First-principles data

When LaAl2 (Fd-3m) is measured, the formation enthalpy is -36 kcal/mol, or -0.52 eV/atom (298 K). We ran r²SCAN on cubic Laves phase lanthanum dialuminide in Fd-3m and found that its formation energy is -0.54 eV per atom. When NiIr2Zn in I-4m2 is calculated with r²SCAN, the formation energy is -0.07 eV per atom. We ran r²SCAN on Ba2NiP in Amm2 and found that its formation energy is -0.66 eV per atom. When Ir3Te4Se2 in P-1 is calculated with r²SCAN, the formation energy is -0.33 eV per atom. When B2 CuGd is calculated with r²SCAN, the formation energy is -0.17 eV per atom. When Al4CO4 (Cmc21) is measured, the formation enthalpy is -2303 kJ/mol, or -2.652 eV/atom (powder, 298.15 K, vapour pressure measurements). When Al4CO4 (aluminum tetraoxycarbide) in Cmc21 is calculated with r²SCAN, the formation energy is -2.51 eV per atom. We ran GGA-PBEsol on ZnIr2Se4 in Fd-3m and found that its formation energy is -0.36 eV per atom. We ran r²SCAN on HfH2P2O6 in P-3m1 and found that its formation energy is -2.33 eV per atom. When Ba4Li3SiP2 in R3m is calculated with r²SCAN, the formation energy is -0.76 eV per atom. We ran r²SCAN on ThGeP2O8 in P-1 and found that its formation energy is -2.70 eV per atom. When lutetium ruthenium silicide (LuRuSi) in P4/nmm is calculated with r²SCAN, the formation energy is -0.86 eV per atom. We ran r²SCAN on NiPd2Al3 in Cmmm and found that its formation energy is -0.80 eV per atom. When KNaBa2V2O8 in P-3m1 is calculated with r²SCAN, the formation energy is -2.82 eV per atom. As measured, CaH2 (orthorhombic, C29 type, Pnma) has a formation enthalpy of -45.1 kcal/mol. When Ni2In-type CaH2 in P63/mmc is calculated with r²SCAN, the formation energy is -0.61 eV per atom. We ran r²SCAN on intermetallic BaPaRhIr in P21/m and found that its formation energy is -0.70 eV per atom. When strontium nickel germanide (SrNiGe) in Pnma is calculated with r²SCAN, the formation energy is -0.55 eV per atom. As measured, Ca3Si4 (P63/m) has a formation enthalpy of -284.2 kJ/mol, or -0.4208 eV/atom (powder, 298 K, Knudsen effusion mass spectrometry and microbalance). We ran r²SCAN on calcium silicide (Ca3Si4) in P-4m2 and found that its formation energy is -0.49 eV per atom. We ran r²SCAN on Ca2SnO4 in Pbam and found that its formation energy is -2.73 eV per atom. When La2PtIn in Fm-3m is calculated with GGA-PBE, the formation energy is -0.65 eV per atom. When KAs4O6Cl in P6/mmm is calculated with HSE06+D3, the formation energy is -1.38 eV per atom. When scandium tin selenide (Sc2SnSe4) in Pnma is calculated with r2SCAN+rVV10, the formation energy is -1.52 eV per atom. We ran GGA-PBE on C15 Laves phase Rh2Ce and found that its formation energy is -0.70 eV per atom. We ran r²SCAN on yttrium copper germanide (YCuGe) in P63/mmc and found that its formation energy is -0.77 eV per atom. When intermetallic Th5Sn4 in P63/mcm is calculated with GGA-PBE, the formation energy is -0.59 eV per atom. When gamma-vanadium dihydride in Fm-3m is calculated with r2SCAN+rVV10, the formation energy is -0.26 eV per atom. When titanium platinum hydride (Ti3Pt11H2) in C222 is calculated with r²SCAN, the formation energy is -0.67 eV per atom. We ran GGA-PBE on intermetallic Ba2Rh in Fm-3m and found that its formation energy is -0.14 eV per atom. We ran r2SCAN+rVV10 on ordered AgBr0.5Cl0.5 in R-3m and found that its formation energy is -0.55 eV per atom. When nickel copper phosphide (NiCuP) in F-43m is calculated with r²SCAN, the formation energy is -0.28 eV per atom. We ran r²SCAN on intermetallic LaNi2Sn2 in P4/nmm and found that its formation energy is -0.57 eV per atom. We ran r²SCAN on scandium palladium antimonide (ScPd2Sb) in Fm-3m and found that its formation energy is -0.85 eV per atom. We ran r²SCAN on MgTeF6 in R-3 and found that its formation energy is -2.73 eV per atom.